Calculations on CdIn2P4Sn (P-42m) with r2SCAN+rVV10 yield an average volume per atom of 25.3 Å^3/atom.
With r2SCAN, we obtain for Al3Cs3OSSe4 (P-1) an average volume per atom of 33.0 Å^3/atom.
Experiment gives As2S3 (P21/c) a volume of 23.38 Å³/atom (diffraction). Calculations on As2S3 (P6_3) with rev-vdW-DF2 yield an average volume per atom of 25.5 Å^3/atom.
Calculations on Sc2RuSn (Fm-3m) with r2SCAN yield an average volume per atom of 19.1 Å^3/atom.